formula	space group	case	method	result	observed
AlGaN2	R-3m	-	PBEsol	C33 588.4 GPa; C44 146.3 GPa; Poisson's ratio from the Hill-averaged bulk and shear moduli 0.211; polycrystalline longitudinal sound velocity 9.103 km s⁻¹; shear sound speed (polycrystalline) 5.508 km s⁻¹; Debye temperature from elastic constants 876.3 K	-
TiNbN2	P4/nmm	-	PBEsol	C33 676.6 GPa; C44 121.0 GPa; Poisson's ratio from the Hill-averaged bulk and shear moduli 0.265; polycrystalline longitudinal sound velocity 8.862 km s⁻¹; shear sound speed (polycrystalline) 5.013 km s⁻¹; Debye temperature from elastic constants 771.8 K	-
ScInN2	R3m	+0.8% biaxial strain in the (0001) plane	PBEsol	C33 216.7 GPa; C44 37.35 GPa; elastic strain energy 1.547 meV/atom; average in-plane stress (σxx + σyy)/2 (tensile > 0) 2.130 GPa; Poisson's ratio from the Hill-averaged bulk and shear moduli 0.346; polycrystalline longitudinal sound velocity 6.154 km s⁻¹	-
MoNbTiC2	R3m	-	r2SCAN	C33 449.1 GPa; C44 105.3 GPa; polarization-averaged intraband plasma energy 4.191 eV; in-plane Drude plasma frequency 4.189 eV; intraband plasma energy for polarisation parallel to the c axis 4.194 eV; mean ρ0 × λ over crystal directions 15.01 10⁻¹⁶ Ω m²	-
rutile germanium dioxide	P4_2/mnm	-	PBEsol	C33 534.1 GPa; C44 140.8 GPa; Poisson's ratio from the Hill-averaged bulk and shear moduli 0.260; polycrystalline longitudinal sound velocity 8.111 km s⁻¹; shear sound speed (polycrystalline) 4.622 km s⁻¹; Debye temperature from elastic constants 723.6 K	C33 = 599.4 GPa (single crystal, ultrasonics), C44 = 161.5 GPa (single crystal, ultrasonics), Poisson's ratio = 0.256 (rutile, 293 K, Hill average of single-crystal elastic constants, ultrasonic pulse), longitudinal speed of sound = 8.56 km/s (rutile, 293 K, Hill average of single-crystal elastic constants, ultrasonic pulse), transverse speed of sound = 4.9 km/s (rutile, 298 K), Debye temperature = 870 K (tetragonal)
ordered In0.5Ga0.5N	R-3m	(0001) in-plane biaxial strain of -1%	PBEsol	C33 435.0 GPa; C44 111.8 GPa; elastic strain energy 3.265 meV/atom; average in-plane stress (σxx + σyy)/2 (tensile > 0) -4.726 GPa; Poisson's ratio from the Hill-averaged bulk and shear moduli 0.281; polycrystalline longitudinal sound velocity 6.646 km s⁻¹	-
AlBPSb	P3m1	+2.4% uniaxial strain parallel to [0001]	PBEsol	C33 200.0 GPa; C44 41.70 GPa; elastic strain energy 7.137 meV/atom; uniaxial tensile stress (negative in compression) 4.889 GPa; Poisson's ratio from the Hill-averaged bulk and shear moduli 0.215; polycrystalline longitudinal sound velocity 6.310 km s⁻¹	-
AlB2-type MgB2	P6/mmm	-	PBEsol	C33 255.6 GPa; C44 70.50 GPa; Poisson's ratio from the Hill-averaged bulk and shear moduli 0.185; polycrystalline longitudinal sound velocity 10.83 km s⁻¹; shear sound speed (polycrystalline) 6.731 km s⁻¹; Debye temperature from elastic constants 1044 K	Poisson's ratio = 0.181 (ceramic, resonant ultrasound spectroscopy), Debye temperature = 1050 K (fitted between 20 and 50 K, from the heat capacity's T³ term, on a powder)
InAl2N3	P3m1	-	PBEsol	C33 380.0 GPa; C44 68.63 GPa; Poisson's ratio from the Hill-averaged bulk and shear moduli 0.290; theoretical Vickers hardness (Hv, empirical model) 12.83 GPa; polycrystalline longitudinal sound velocity 7.695 km s⁻¹; shear sound speed (polycrystalline) 4.188 km s⁻¹	-
ordered Cd0.5Zn0.5Se	P-4m2	-	PBEsol	C33 77.25 GPa; C44 28.65 GPa; Poisson's ratio from the Hill-averaged bulk and shear moduli 0.341; polycrystalline longitudinal sound velocity 3.931 km s⁻¹; shear sound speed (polycrystalline) 1.930 km s⁻¹; Debye temperature from elastic constants 220.2 K	-
Al2InScN4	R3m	-	PBEsol	C33 488.2 GPa; C44 126.4 GPa; Poisson's ratio from the Hill-averaged bulk and shear moduli 0.238; polycrystalline longitudinal sound velocity 8.617 km s⁻¹; shear sound speed (polycrystalline) 5.053 km s⁻¹; Debye temperature from elastic constants 771.7 K	-
InNaSe2	R-3m	P = 4 GPa	PBEsol	C33 80.16 GPa; C44 34.67 GPa; Poisson's ratio from the Hill-averaged bulk and shear moduli 0.274; polycrystalline longitudinal sound velocity 4.296 km s⁻¹; shear sound speed (polycrystalline) 2.399 km s⁻¹; Debye temperature from elastic constants 283.9 K	-
ordered ZnS0.5Te0.5	P3m1	(0001) in-plane biaxial strain of +3%	PBEsol	C33 105.5 GPa; C44 22.58 GPa; elastic strain energy 13.27 meV/atom; average in-plane stress (σxx + σyy)/2 (tensile > 0) 3.233 GPa; Poisson's ratio from the Hill-averaged bulk and shear moduli 0.285; polycrystalline longitudinal sound velocity 4.104 km s⁻¹	-
CdZn2S2Se	I-4m2	-	LDA	C33 99.35 GPa; C44 38.17 GPa; Poisson's ratio from the Hill-averaged bulk and shear moduli 0.333; polycrystalline longitudinal sound velocity 4.713 km s⁻¹; shear sound speed (polycrystalline) 2.361 km s⁻¹; Debye temperature from elastic constants 283.4 K	-
Al2Re	P6_3/mmc	-	PBEsol	C33 209.1 GPa; C44 164.4 GPa; polarization-averaged intraband plasma energy 3.644 eV; in-plane Drude plasma frequency 4.107 eV; intraband plasma energy for polarisation parallel to the c axis 2.471 eV; mean ρ0 × λ over crystal directions 18.25 10⁻¹⁶ Ω m²	-
SnInAu2	P-6m2	-	PBEsol	C33 155.8 GPa; C44 39.03 GPa; polarization-averaged intraband plasma energy 6.740 eV; in-plane Drude plasma frequency 7.103 eV; mean ρ0 × λ over crystal directions 12.33 10⁻¹⁶ Ω m²; ρλ figure of merit for basal-plane transport 11.50 10⁻¹⁶ Ω m²	-
Co6WTa	P-6m2	-	PBEsol	C33 558.3 GPa; C44 131.8 GPa; Poisson's ratio from the Hill-averaged bulk and shear moduli 0.284; polycrystalline longitudinal sound velocity 6.124 km s⁻¹; shear sound speed (polycrystalline) 3.363 km s⁻¹; Debye temperature from elastic constants 496.9 K	-
InBNSb	R3m	-	PBEsol	C33 213.0 GPa; C44 32.60 GPa; Poisson's ratio from the Hill-averaged bulk and shear moduli 0.291; polycrystalline longitudinal sound velocity 5.002 km s⁻¹; shear sound speed (polycrystalline) 2.718 km s⁻¹; Debye temperature from elastic constants 350.1 K	-
brucite (MgH2O2)	-	-	PBE+D3(BJ)	C33 78.35 GPa; C44 29.84 GPa; Poisson's ratio from the Hill-averaged bulk and shear moduli 0.198	C33 = 46.3 GPa (brucite, trigonal, single crystal, 300 K, Brillouin scattering), C44 = 21.7 GPa (brucite, trigonal, single crystal, 300 K, Brillouin scattering)
3R-copper scandium oxide	-	-	PBEsol	C33 392.2 GPa; C44 18.77 GPa; Poisson's ratio from the Hill-averaged bulk and shear moduli 0.359; polycrystalline longitudinal sound velocity 6.740 km s⁻¹; shear sound speed (polycrystalline) 3.162 km s⁻¹; Debye temperature from elastic constants 455.3 K	-
GaY2ScN4	R-3m	-	PBEsol	C33 362.6 GPa; C44 85.37 GPa; Poisson's ratio from the Hill-averaged bulk and shear moduli 0.300; polycrystalline longitudinal sound velocity 7.166 km s⁻¹; shear sound speed (polycrystalline) 3.833 km s⁻¹; Debye temperature from elastic constants 552.9 K	-
Pt2Mo5Ta	P-4m2	-	PBEsol	C33 480.2 GPa; C44 64.77 GPa; Poisson's ratio from the Hill-averaged bulk and shear moduli 0.340; polycrystalline longitudinal sound velocity 5.391 km s⁻¹; shear sound speed (polycrystalline) 2.652 km s⁻¹; Debye temperature from elastic constants 355.5 K	-
CuAu-ordered GaP0.5As0.5	-	(001) in-plane biaxial strain of +0.75%	PBEsol	C33 116.0 GPa; C44 60.29 GPa; elastic strain energy 0.731 meV/atom; average in-plane stress (σxx + σyy)/2 (tensile > 0) 0.926 GPa; Poisson's ratio from the Hill-averaged bulk and shear moduli 0.238; polycrystalline longitudinal sound velocity 5.395 km s⁻¹	-
Ni3S2	R32	-	PBEsol	C33 238.8 GPa; C44 60.83 GPa; Poisson's ratio from the Hill-averaged bulk and shear moduli 0.316; polycrystalline longitudinal sound velocity 6.094 km s⁻¹; shear sound speed (polycrystalline) 3.162 km s⁻¹; Debye temperature from elastic constants 449.8 K	-
GaBAs2	I-42d	-	PBEsol	C33 159.7 GPa; C44 87.33 GPa; Poisson's ratio from the Hill-averaged bulk and shear moduli 0.210; theoretical Vickers hardness (Hv, empirical model) 10.77 GPa; polycrystalline longitudinal sound velocity 5.983 km s⁻¹; shear sound speed (polycrystalline) 3.624 km s⁻¹	-
wurtzite CdS	P63mc	-	WC	C33 105.2 GPa; C44 15.12 GPa; Poisson's ratio from the Hill-averaged bulk and shear moduli 0.389; polycrystalline longitudinal sound velocity 4.328 km s⁻¹; shear sound speed (polycrystalline) 1.849 km s⁻¹; Debye temperature from elastic constants 214.1 K	C33 = 93.6 GPa, C44 = 15 GPa (hexagonal, class 6mm), Poisson's ratio = 0.38 (hexagonal, 293 K, polycrystal average from single-crystal data), longitudinal speed of sound = 4.24 km/s (wurtzite), transverse speed of sound = 1.79 km/s, Debye temperature = 215 K (wurtzite, calorimetric, low-temperature limit)
ordered Sc0.5Al0.5N	P-4m2	(001) in-plane biaxial strain of -1.6%	PBEsol	C33 262.1 GPa; C44 61.55 GPa; elastic strain energy 3.813 meV/atom; average in-plane stress (σxx + σyy)/2 (tensile > 0) -3.164 GPa; Poisson's ratio from the Hill-averaged bulk and shear moduli 0.364; polycrystalline longitudinal sound velocity 8.511 km s⁻¹	-
ordered ZnS0.5Se0.5	P3m1	(0001) in-plane biaxial strain of +1.6%	PBEsol	C33 127.3 GPa; C44 25.97 GPa; elastic strain energy 3.739 meV/atom; average in-plane stress (σxx + σyy)/2 (tensile > 0) 2.153 GPa; Poisson's ratio from the Hill-averaged bulk and shear moduli 0.299; polycrystalline longitudinal sound velocity 4.712 km s⁻¹	-
Ta2NbC3	I4/mmm	-	r2SCAN	C33 731.8 GPa; C44 191.3 GPa; polarization-averaged intraband plasma energy 7.087 eV; in-plane Drude plasma frequency 8.120 eV; intraband plasma energy for polarisation parallel to the c axis 4.340 eV; mean ρ0 × λ over crystal directions 8.895 10⁻¹⁶ Ω m²	-
Cu2KSe2	I4/mmm	-	PBEsol	C33 42.43 GPa; C44 16.69 GPa; Poisson's ratio from the Hill-averaged bulk and shear moduli 0.318; polycrystalline longitudinal sound velocity 3.385 km s⁻¹; shear sound speed (polycrystalline) 1.748 km s⁻¹; Debye temperature from elastic constants 212.0 K	-
lithium nitrate	R-3c	-	PBEsol	C33 69.85 GPa; C44 20.94 GPa; Poisson's ratio from the Hill-averaged bulk and shear moduli 0.232; polycrystalline longitudinal sound velocity 5.821 km s⁻¹; shear sound speed (polycrystalline) 3.439 km s⁻¹; Debye temperature from elastic constants 536.5 K	-
KNaTe	P4/nmm	-	PBEsol	C33 30.39 GPa; C44 9.32 GPa; Poisson's ratio from the Hill-averaged bulk and shear moduli 0.270; polycrystalline longitudinal sound velocity 3.191 km s⁻¹; shear sound speed (polycrystalline) 1.791 km s⁻¹; Debye temperature from elastic constants 183.2 K	-